Calculated properties

Calculations on Ta3VO10 (space group Amm2, orthorhombic) with AM05 yield a volume of 16.5 Å³/atom.
With r²SCAN, we obtain for Pd3Ag3Sn2 (space group Pmm2, orthorhombic) ((100)-plane biaxial strain: -2.4%) (remark: doubtful) an energy relative to the unstrained cell of 11.09 meV/atom.
Calculations on CeAgSb2 (space group P4/nmm, tetragonal) with GGA-PBEsol yield a lattice constant a of 4.351 Å, a lattice constant c of 10.18 Å, a density of 8.473 g/cm³ and a mean distance to the nearest neighbour of 2.993 Å. Experimentally, it has a = 4.363, c = 10.699 Å (tetragonal ZrCuSi2 type).
Calculations on orthorhombic MgSiN2 (space group Pna2_1, orthorhombic) with GGA-PBEsol yield a lowest optical phonon at the zone centre (negative if imaginary) of 212.1 cm⁻¹.
With GLLB-SC, we obtain for a sheet of Ga4Te2SeS (-2% uniaxial strain along a shortest lattice vector) a theoretical smallest direct gap of 2.352 eV.
Calculations on Sc3Al2N5 (space group Immm) (+3% shear strain between [100] and [001]) with GGA-PBEsol yield a hole mass (harmonic mean over directions) of 0.408 m_e, an energy relative to the unstrained cell of 3.261 meV/atom and a shear stress of 3.462 GPa.
Calculations on PbFCl-type BaFI with PBE+D3 yield a mean electron effective mass of 0.46 m_e.
With GGA-PBE, we obtain for Li3SbNi2O6 (space group C2/m, monoclinic) (ordered C2/m structure with 56% unlike-atom pairs) a volume of 9.7 Å³/atom.
Calculations on CdPbS2 (space group P4/mmm, tetragonal) (external pressure of 6 GPa) with GGA-PBE (remark: without LO-TO splitting) yield a highest zone-center phonon frequency of 216 cm-1.
With GGA-PBEsol, we obtain for marcasite-type RuAs2 (space group Pnnm, orthorhombic) (+1.5% strain applied along the [010] axis) a longest distance from Ru to its first shell of neighbours of 2.471 Å.
With SevenNet-0+D3(BJ) (machine-learned potential), we obtain for Sc5AlN6 (space group C2/m) (+0.5% uniaxial strain along [100]) a volume of 10.7 Å³/atom.
With PBE+D3(BJ), we obtain for α-HgI2 ((001)-plane biaxial strain: -1.2%) a lowest optical phonon at the zone centre (negative if imaginary) of 13.45 cm⁻¹.
Calculations on BaSrZr2O6 (space group P4/mmm) (at 3 GPa) with DFT-LDA (remark: doubtful) yield a hole mass (harmonic mean over directions) of 1.166 m_e.
With GGA-PBEsol, we obtain for MgSc7 (space group P-6m2, hexagonal) ((0001)-plane biaxial strain: +1.2%) a density of states within about 0.2 eV of the Fermi level of 1.882 states/eV per atom.
With WC, we obtain for PbSiGe2 (space group R3m) (+0.8% uniaxial strain along [0001]) a density of states within about 0.2 eV of the Fermi level of 0.154 states/eV per atom and a mean Fermi velocity of 6.319 10⁵ m/s.
Calculations on Sc2Ge2Te5 (space group P-3m1, trigonal) (+1% strain applied along the [11-20] axis) with DFT-LDA (remark: doubtful) yield a mean electron effective mass of 0.45 m_e.
Calculations on MgFeO2 (space group Pmmm, orthorhombic) ((001)-plane biaxial strain: +0.5%) with DFT-LDA (remark: doubtful) yield a density of states within about 0.4 eV of the Fermi level of 0.698 states/eV per atom.
With GGA-PBEsol, we obtain for Sn6PbSi3 (space group Cm, monoclinic) a density of states within about 0.2 eV of the Fermi level of 0.044 states/eV per atom.
With PBE+D3(BJ), we obtain for SnTiSSe3 (space group P3m1) (remark: doubtful: the gap is so narrow that the bands may be crossed or inverted) a theoretical smallest direct gap of 0.238 eV.
Calculations on InGa2PAs2 (space group P3m1, trigonal) with DFT-LDA yield a volume of 23.3 Å³/atom.
With GGA-PBEsol, we obtain for LiPtGa2 (space group Fm-3m, cubic) a density of states within about 0.2 eV of the Fermi level of 0.224 states/eV per atom, a mean Fermi velocity of 10.81 10⁵ m/s, a shear modulus (Hill average) of 38.04 GPa, a Young's modulus (Hill average) of 103.2 GPa, an elastic constant C11 of 138.6 GPa and an elastic constant C12 of 110.0 GPa.
Calculations on LiCd5O3F5 (space group R3m, rhombohedral) with MS2 (remark: doubtful: it includes the strain energy of another functional's geometry) yield a formation energy of -1.72 eV/atom.
With GGA-PBE, we obtain for Ba3Ti2SnO9 (space group P4/mmm, tetragonal) (remark: doubtful) a hole mass (harmonic mean over directions) of 1.391 m_e.
Calculations on Al3GaS6 (space group R3) (+1.5% uniaxial strain along [0001]) with GGA-PBEsol yield an energy relative to the unstrained cell of 1.678 meV/atom and a uniaxial stress, positive in tension of 2.263 GPa.
Calculations on HfZrSe2Te2 (space group Pm, monoclinic) with PBE+D3(BJ) yield a lattice constant a of 6.360 Å, a lattice constant b of 3.795 Å, a lattice constant c of 6.585 Å, a density of 7.133 g/cm³, a mean distance to the nearest neighbour of 2.734 Å and a β of the conventional cell of 90.06 °.
With GGA-PBE, we obtain for RuCoAl2 (space group I41/amd) (remark: doubtful: it includes the strain energy of another functional's geometry) a formation energy of -0.60 eV/atom.
Calculations on Ta3Nb3C2N (space group P3) with GGA-PBEsol yield a density of states within about 0.2 eV of the Fermi level of 0.329 states/eV per atom.
Calculations on a 2D form of WMoSe4 with PBE+U yield a mean in-plane Young's modulus of the sheet of 106.0 N/m.
Calculations on PtPdSi2 (space group P2_1/m, monoclinic) (+1.2% strain applied along the [001] axis) with PET-OMat-S (machine-learned potential) yield a volume of 15.3 Å³/atom.
Calculations on YScGaN3 (space group Imm2, orthorhombic) with PET-OMat-S (machine-learned potential) yield a formation energy of -1.16 eV/atom.
With GGA-PBE, we obtain for NaLiClBr (space group R3m) (-0.75% uniaxial strain along [0001]) a lowest optical phonon at the zone centre (negative if imaginary) of 80.26 cm⁻¹, a mean electronic relative permittivity of 2.904, a long-wavelength refractive index (mean over directions) of 1.704 and a birefringence (extraordinary less ordinary index) of -0.012.
Calculations on MnCo2Pt3Ni2 (space group P4mm, tetragonal) with GGA-PBEsol yield a formation energy of -0.02 eV/atom.